Simulation summary

NaCl-type barium monotelluride by GGA-PBEsol => total (electronic + ionic) dielectric constant 12.8
GaAlNBi (space group Pmm2, No. 25) by LDA (remark: doubtful) => electronic DOS in a window of about ±0.2 eV centered on the Fermi energy 0.362 states/eV per atom
Mn2CoCuSb2 (space group P-4m2, No. 115), -1.5% isotropic strain within the (100) plane by GGA-PBEsol => mean atomic volume 16.5 Å^3/atom
B2 nickel monoaluminide by SevenNet-0 (machine-learned potential) => mean atomic volume 12.0 Å^3/atom [experiment: volume 11.96 Å³/atom (diffraction)]
AlBN2 (space group R3m, No. 160), under biaxial strain of +2% in the (0001) plane, other dimensions fixed by GGA-PBEsol => lowest ω_opt(Γ) (< 0 if imaginary) 300.2 cm-1
RuCoAl2 (space group P4/mmm) by GGA-PBEsol => electronic DOS in a window of about ±0.2 eV centered on the Fermi energy 0.579 states/eV per atom, Fermi-surface average of v_F 3.792 10⁵ m/s
InGaSSe (space group P3m1, No. 156), under biaxial strain of +3% in the (0001) plane, other dimensions fixed by HSE06@PBE => computed energy band gap 0.89 eV
NbSSe (space group P3m1, No. 156), +2.4% isotropic strain within the (0001) plane by PBE+D3(BJ) => ΔE vs. the undeformed cell 13.88 meV/atom, average in-plane stress (σ_xx + σ_yy)/2 (tensile > 0) 4.915 GPa
WCrO6 (space group Cmm2, No. 35) by GGA-PBEsol => electron band mass 0.90 m0
GeSi3C (space group C2/m, No. 12) by GGA-PBE => mean distance d_avg of the 4 nearest atoms from the Ge site 2.380 Å
Sb5AlP6 (space group Pm) by LDA => electronic DOS in a window of about ±0.4 eV centered on the Fermi energy 0.200 states/eV per atom
Li2InHg (space group Fm-3m, No. 225), at a pressure of 2 GPa by r²SCAN => electronic DOS in a window of about ±0.2 eV centered on the Fermi energy 0.266 states/eV per atom